How well do first-principles methods describe BF3 (P-1)?

### Volume
| source | value | notes |
|---|---|---|
| HSE06+D3 | 14.8 Å³/atom | calculated |
| measured | 14.54 Å³/atom | diffraction |